{"formula": "In2GaAlSe6", "sg": "C2/c, #15", "xc": "HSEsol", "theoretical energy gap [eV]": 1.37}
{"formula": "C40 NbGe2", "case": "(0001) slab, film 13.5 angstroms in thickness", "xc": "HSE06", "remark": "doubtful: it includes the strain energy of another functional's geometry", "specific surface energy [J m-2]": 2.05}
{"formula": "B2 NpAs", "xc": "r²SCAN", "cell volume per atom [Å^3/atom]": 23.0, "measured": "NpAs (Fm-3m): volume 24.67 Å³/atom (diffraction)"}
{"formula": "HfNbAu", "sg": "P4/nmm, #129", "case": "(100) slab, film 8.5 angstroms in thickness", "xc": "MS0", "remark": "doubtful: it includes the strain energy of another functional's geometry", "specific surface energy [J m-2]": 2.18}
{"formula": "GeO2", "case": "thin film exposing the (001) face, approximately 10 Å thick, with Se on the outermost O sites", "xc": "GGA-PBEsol", "remark": "doubtful", "work function Φ [eV]": 4.89}
{"formula": "Ga4Al2P3Sb3", "sg": "P3m1, #156", "case": "indium replacing gallium (InGa) (site 4 of 4), sublattice concentration 1/12", "xc": "r²SCAN", "substitutional energy [eV]": -0.12}
{"formula": "TiRu6Al5", "sg": "C2/m, #12", "case": "indium replacing aluminum (InAl) (site 1 of 3), sublattice concentration 1/15", "xc": "PET-OMAD-S (machine-learned potential)", "substitutional energy [eV]": 1.85}
{"formula": "RbSr2TaO5", "sg": "Immm, #71", "case": "(010) slab, film 9.4 angstroms in thickness", "xc": "r2SCAN+D3(BJ)-ATM", "ionisation energy [eV]": 4.99}
{"formula": "Cd2Zn3STe4", "sg": "R3m, #160", "xc": "PET-OMAD-S (machine-learned potential)", "remark": "without LO-TO splitting", "highest optical phonon frequency at Γ [1/cm]": 301}
{"formula": "RbMgBi", "sg": "P4/nmm, #129", "case": "selenium replacing bismuth (SeBi), sublattice concentration 1/8", "xc": "PBEsol+D3", "remark": "doubtful: it includes the strain energy of another functional's geometry", "substitutional energy [eV]": -0.71}
{"formula": "Mg11MnB4N12", "sg": "Amm2", "case": "far pair", "xc": "revPBE0", "remark": "doubtful: it includes the strain energy of another functional's geometry", "pair interaction energy (negative = attractive) [eV]": 0.036}
{"formula": "PdSe", "sg": "P42/mmc", "case": "(101) surface, 9.5 Å film", "xc": "HSE06", "theoretical minimum vertical band gap [eV]": 1.060}
{"formula": "Co9B2Ge4", "sg": "I-42m, #121", "case": "neutral boron self-interstitial (B(i)), 30-atom supercell", "xc": "r²SCAN", "maximum atomic displacement in the host lattice [angstrom]": 1.096}
{"formula": "Sr2Bi2O2Se3", "sg": "C2/m", "case": "(010) surface, 4.1 Å film", "xc": "rev-vdW-DF2", "ionisation energy [eV]": 5.19}
{"formula": "TaW3S7Te", "sg": "P3m1, #156", "case": "selenium replacing sulfur (SeS) (site 3 of 7), sublattice concentration 1/28", "xc": "r2SCAN+D3(BJ)", "a-axis lattice constant [angstrom]": 3.251, "unit-cell edge length c [angstrom]": 25.19, "doped-site bond distance d_avg, averaged over the 3 nearest neighbours [angstrom]": 2.539, "relative change in volume per atom [%]": 0.380}
{"formula": "BeAs2", "sg": "C2/c", "xc": "r²SCAN", "formation energy from the elements [eV per atom]": -0.24}